DFT results

RbNbMoO6 (P2, No. 3); r2SCAN; calculated band gap 2.4 eV
Cs2TlBiF6 (R-3, No. 148); r2SCAN+rVV10; mean atomic volume 22 Å^3/atom; vs observed: Cs2TlBiF6 (Fm-3m): volume 23.01 Å³/atom (diffraction)
Au3Tl3As2 (R-3m); r2SCAN+rVV10; theoretical density 11.18 g/cm³; formation energy with respect to competing phases 45 meV/atom; cohesive energy 3.10 eV atom⁻¹; density of states at the Fermi level 0.06 per eV per atom
Lu2B (P-3m1); r2SCAN; width of the hyperbolic energy window 0.00 eV; metric chroma (C*) 8; L* value 75; CIELAB a* 4; CIELAB b* 7; minimum plasma frequency over polarization directions 1.58 eV
KHgI (P4/nmm, No. 129); HSE06; calculated band gap 4.2 eV
Ca2As (I4/mmm); r2SCAN; average C_abs/V of a small sphere in water (λ = 400–700 nm) 5.7 μm² per μm³
Ti2InN (P63/mmc, No. 194); PBEsol; ω_log 27.5 meV; London penetration depth λ_L in the clean limit 72 nm; superconducting coherence length in the clean limit 645 nm; relative width of the superconducting gap distribution on the Fermi surface 147 %; electron–phonon coupling constant times mean square phonon energy 489 meV²
Rb2NaBiF6 (Fm-3m); r2SCAN+rVV10; calculated minimum direct energy gap 5.59 eV
CsRh2As2 (I4/mmm); r2SCAN+rVV10; magnetization M 0.0 μB/atom
Ba2SrHg2 (P4/mbm); r2SCAN; mean atomic volume 41 Å^3/atom
PtInGa (F-43m, No. 216); r2SCAN+rVV10; solar absorptance of a flat surface 24 %; principal plasma energy ratio ħω_p,mid/ħω_p,max 1
ScRh4Be6 (P-6m2, No. 187); r2SCAN; mean atomic volume 12 Å^3/atom
NaBa2MnH6 (Fm-3m, No. 225); r2SCAN (remark: the magnetic order is undecided); maximum local magnetic moment 3.33 μB; saturation magnetization 0.33 T; spin polarization ratio at the Fermi energy (absolute value) 100 %; energy change from FM to the most stable non-FM ordering 2 meV per magnetic atom
Sc2Ir6C (Fm-3m, No. 225); r2SCAN+rVV10; magnetization M 0.0 μB/atom
CaB3C3 (P-62m, No. 189), wavelength: 532, thickness: 10; PBEsol; CIELAB b* -8; metric chroma (C*) 17; solar absorptance of a flat surface 53 %; visible light transmission (VLT) at 10 nm film thickness 59 %; width of the hyperbolic energy window 1.47 eV; polarised reflectance contrast ΔR at 532 nm 20 points
LuTe (P63/mmc, No. 194); r2SCAN+rVV10; width of the hyperbolic energy window 0.00 eV; metric chroma (C*) 25; L* value 69; CIELAB a* 8; CIELAB b* 24; minimum plasma frequency over polarization directions 3.44 eV